Simulation summary

Rb3FeCl5 (space group I422) by r2SCAN+U+rVV10 => volume 29.6 Å³/atom
CsLuHfO₄ (space group P2₁/m) by HSE06 => calculated band gap 5.14 eV
HgS (space group C2/c) by r2SCAN+rVV10 => formation energy -0.21 eV/atom [measured: HgS (α (cinnabar), P3121): formation enthalpy -58.2 kJ/mol (298 K)]
Sr(N₃)₂ (space group I422) by an optimally tuned hybrid (PBE-based, with a spin-orbit correction) => calculated excess of the least direct gap over the band gap, by the optimally tuned hybrid 0.00 eV
Li₄SbS₂Br₃ (space group P2₁/m) by HSE06 => calculated least direct gap 2.68 eV
body-centered tetragonal ZnO by r2SCAN => calculated band gap 1.21 eV [measured: ZnO (hexagonal): band gap 3.3 eV (298 K, direct, approximate)]
Y2Co3Al (space group P4332) by r2SCAN (remark: the magnetic order is undecided) => largest atomic moment 1.56 μB, magnetisation 0.40 T, size of the spin polarisation at Fermi level 18 %, lead of parallel spins over the best other order 3 meV per magnetic atom
Li₅Cu₉S₉ (space group P3m1) by r2SCAN => calculated band gap 0.00 eV
BaZnSn₂Se₆ (space group P1) by r2SCAN => calculated band gap 1.72 eV
LiOH·2H₂O (space group Pm) by r2SCAN+rVV10 => density 1.41 g/cm³, energy above competing phases 38 meV/atom, cohesive energy 3.67 eV/atom
BaFe4O5 (space group Immm) by r2SCAN+U => calculated least direct gap 1.94 eV
HoN (space group Fm-3m) by PBE (remark: 4f levels left out) => calculated least direct gap 0.48 eV [measured: HoN (Fm-3m): smallest direct gap 1.48 eV (film, optical spectroscopy)]
BaCuScTe₃ (space group Cmcm) by PBE => volume 29.7 Å³/atom
NaYSn (space group P6₃/mmc) by PBE => volume 27.1 Å³/atom
Sr₃Mn₂O₈ (space group R-3m) by r2SCAN => density 4.67 g/cm³, energy above competing phases -34 meV/atom, cohesive energy 5.20 eV/atom
BaPtF₆ (space group R-3m) by HSE06 => calculated band gap 4.92 eV
Ni₄Rh₃Pt (space group P-4m2) by PBE => magnetic moment 0.35 μB/atom
RbAl₃TeO₈ (space group R-3m) by r2SCAN+rVV10 => formation energy -2.45 eV/atom
Dy₄MgSb₅ (space group I4/m) by r2SCAN => volume 29.3 Å³/atom
Zn2Au2Cr3O12 (space group C2) by PBE => magnetic moment 0.00 μB/atom
K₂Ba₂W₃O₁₂ (space group P1) by PBEsol => density 4.72 g/cm³
Cs₂PdI₂Br₄ (space group I4/mmm), compare: structure by RPBE => volume in RPBE 46.55 Å³ per atom, formation energy in RPBE -0.928 eV per atom [measured: volume 36.38 Å³/atom (diffraction)]
Rb₂CoO₃ (space group C2/m) by r2SCAN => density 3.95 g/cm³, cohesive energy 3.91 eV/atom
MgRhGe (space group P4/nmm) by r2SCAN => density 6.53 g/cm³, energy above competing phases 32 meV/atom, cohesive energy 4.25 eV/atom, states at Fermi level 0.41 per eV per atom